Computed values

* copper monoxide (CuO) (P42/mmc), +1.5% biaxial strain in the (001) plane, other dimensions held: DFT (PBE) (remark: without LO-TO splitting) maximum zone-center phonon frequency (no LO-TO splitting) 509 cm^-1; vs measured: unstrained CuO (monoclinic (tenorite), C2/c): highest zone-centre phonon 625 cm⁻¹ (powder, 300 K, Raman spectroscopy)
* marcasite-type iron diselenide, +1% biaxial strain in the (010) plane: SevenNet-l3i5 (machine-learned potential) (remark: without LO-TO splitting) maximum zone-center phonon frequency (no LO-TO splitting) 307 cm^-1
* Bi2SeTe2, isolated sheet: DFT-LDA (remark: doubtful) ionization energy 6.1 eV
* In2PBr (P-6m2): rev-vdW-DF2 cell volume per atom 36 Å3/atom
* Li2PdH4 (I4/mmm): DFT (PBEsol) bulk modulus B0 33 GPa
* PdCrO2 (C2/m), +3% uniaxial strain along [010], other dimensions held: MACE-MPA-0 (machine-learned potential) strain energy 7.570 meV atom⁻¹, uniaxial tensile stress (negative in compression) 6.706 GPa
* α-quartz silicon(IV) oxide (P3221): HSE06 hybrid DFT calculated electronic band gap 7.7 eV; vs measured: band gap 9.0 eV (quartz, approximate)
* B4NPSb2 (R3m): LAK calculated electronic band gap 0.0 eV
* stannous selenide (SnSe), isolated sheet: DFT (PBE) calculated electronic band gap 0.9 eV
* In2AlAsSb2 (P3m1), +3% biaxial strain in the (0001) plane, other dimensions held: r2SCAN meta-GGA strain energy 20.14 meV atom⁻¹, average in-plane stress (tensile positive) 3.230 GPa
* BaAl2HfO6 (P4/mmm): GW (G0W0 from PBE) calculated electronic band gap 3.5 eV
* CdGeTi2O6 (R3): DFT (PBE) (remark: without LO-TO splitting) maximum zone-center phonon frequency (no LO-TO splitting) 669 cm^-1
* GaS (R-3m), -1.2% biaxial strain in the (0001) plane: PBE+D3(BJ) wavenumber of the lowest-lying optical phonon at the Brillouin zone centre (negative if imaginary) 70.32 cm^-1
* Pb3Ti2S7 (I4/mmm), on the lattice of Pb3Zr2S7: r2SCAN meta-GGA density of states N(E) averaged over approximately EF ± 0.4 eV 0.164 states/eV per atom
* ZnCdSn2O6 (R3): MACE-MPA-0 (machine-learned potential) bulk modulus B0 129 GPa
* TlAuSnF6 (P3m1): DFT (PBE) E_f -1.8 eV atom⁻¹